At the r²SCAN+D4 level, Zn2GaPN4 [I-4] shows a static ε_r of 9.8.
At the DFT-HSE06 level, WMo5C6 [P-6m2, hexagonal] shows an average volume per atom of 10.2 Å³ per atom.
According to DFT-HSE06, Lu2CS [P6_3/mmc, hexagonal] has a polycrystalline shear modulus in the Voigt-Reuss-Hill approximation of 89.27 GPa, a Young's modulus E in the Hill approximation of 213.9 GPa, an elastic modulus C11 of 241.8 GPa, an elastic modulus C12 of 60.29 GPa, an elastic modulus C13 of 49.80 GPa and an elastic modulus C33 of 259.9 GPa.
According to HISS, Zr2VC [P-6m2, hexagonal] has an average volume per atom of 16.0 Å³ per atom.
At the PET-MAD-S 1.6+D3(BJ) (machine-learned potential) level, CsRbLi4AsP [Pmm2] shows an incompressibility of 21 GPa.
According to DFT (LDA), BiAlO3 [Cm, monoclinic] (at the lattice parameters of BiGaO3) has a theoretical bandgap of 2.36 eV.
At the DFT-PBEsol level, Rb2InGaH4 [Amm2, orthorhombic] (remark: doubtful: two programs disagree under PBEsol) shows an average ε_∞ of 6.122 and a mean long-wavelength refractive index of 2.474.
According to HISS, Mo6CoCu [Pm-3, cubic] has a near-Fermi-level density of states (DOS, window half-width ≈ 0.2 eV) of 0.591 states/eV per atom and a spin polarization near the Fermi level of 5.54 %.
At the DFT-HSE06 level, KNbSe3 [R-3, rhombohedral] shows a theoretical bandgap of 1.64 eV.
At the DFT-HSE06 level, thallium bismuth selenide (TlBiSe2) [R3m, rhombohedral] shows a theoretical E_g^dir of 0.832 eV.
According to r²SCAN+D3(BJ), AuPS2 [Pm] (+2% biaxial strain in the (100) plane) (remark: without LO-TO splitting) has a highest phonon wavenumber at q = 0 (without LO–TO splitting) of 585 cm-1.
According to DFT-PBEsol, Y2Rh3Ge [R-3m] has a ρλ figure of merit for c-axis transport of 7.810 10⁻¹⁶ Ω m².
At the r²SCAN0 level, 2H-SiC [P63mc] (+1.6% biaxial strain in the (11-20) plane) shows a theoretical E_g^dir of 6.089 eV. Experiment gives unstrained SiC (cubic, F-43m) a smallest direct gap of 6.0 eV (300 K).
At the DFT-HSE06 level, MgGeAs2 [I-42d] shows a theoretical bandgap of 1.54 eV.
At the DFT-r2SCAN level, LaScAl2 [Fm-3m, cubic] shows an electron-phonon interaction constant lambda of 0.290 and an electron mean free path at 300 K of 7.606 nm.
According to DFT-HSE06, zinc blende cadmium telluride [F-43m, cubic] ((111) in-plane biaxial strain of +1%) has a theoretical E_g^dir of 1.427 eV. Experimentally, unstrained CdTe (F-43m) has a band gap of 1.5 eV (bulk).
At the DFT-PBEsol level, AgCoZnGa [F-43m, cubic] (remark: without LO-TO splitting) shows a highest phonon wavenumber at q = 0 (without LO–TO splitting) of 192 cm-1.
According to N12, KTlInTaSe4 [I222, orthorhombic] has an average ε_∞ of 6.739 and a mean long-wavelength refractive index of 2.596.
At the DFT-r2SCAN level, CdAlAsSe [R3m, rhombohedral] shows a theoretical bandgap of 1.61 eV.
At the DFT-PBEsol level, AgLi2AsS4 [I-42m] shows a formation energy from the elements of -0.59 eV/atom.
According to DFT-r2SCAN, CuAgZnGeS4 [I-4, tetragonal] (remark: without LO-TO splitting) has a highest phonon wavenumber at q = 0 (without LO–TO splitting) of 366 cm-1.
According to DFT-PBEsol, SrCaMgPAs [Cmc2_1, orthorhombic] (at a pressure of 1.5 GPa) has a lowest optical phonon frequency at Γ (imaginary shown as negative) of 81.15 cm-1.
At the HISS level, Sn3Ge2Si [I-4m2] shows an average volume per atom of 27.6 Å³ per atom.
According to GAM, WZ aluminum arsenide (at a pressure of 1 GPa) has an average volume per atom of 23.6 Å³ per atom. In the lab, AlAs (F-43m) at ambient pressure shows a volume of 22.67 Å³/atom (diffraction).